How well do first-principles methods describe TmFe4Si2 (P42/mnm)?

Lattice constant a: experiment: 7.123 Å (powder X-ray diffraction) | calculated: PBEsol 6.937 Å
Lattice constant c: experiment: 3.785 Å (powder X-ray diffraction) | calculated: PBEsol 3.701 Å